Simulation summary

Q: What does r²SCAN+rVV10 give for the tantalum selenide Ta2Se (P4/nmm)?
A: The volume is 19 Å³ per atom.
Measurements on it find a volume of 18.67 Å³/atom (diffraction).

Task: estimate the r²SCAN+U result for Ir8Ni7CdLa16O48 (P-1).
Answer: volume 13 Å³ per atom

Task: estimate the r2SCAN meta-GGA result for SrIr4Ga2Ge4 (I-42m).
Answer: volume 18 Å³ per atom

Task: estimate the r2SCAN meta-GGA result for intermetallic Cu21Ag19 (P1).
Answer: volume 14 Å³ per atom

Q: What does HSE06 hybrid DFT give for Cu2ZnSiTeS3 (Cm)?
A: The volume is 20 Å³ per atom.

Q: What does r2SCAN meta-GGA give for Ti7Nb8FeC16 (P-1)?
A: The volume is 11 Å³ per atom.

Q: What does DFT (PBEsol) give for the silver niobium telluride AgNb2Te4 (C2/m)?
A: The volume is 24 Å³ per atom.

Task: estimate the r2SCAN meta-GGA result for intermetallic Sc36Co13In5 (C2/m).
Answer: volume 20 Å³ per atom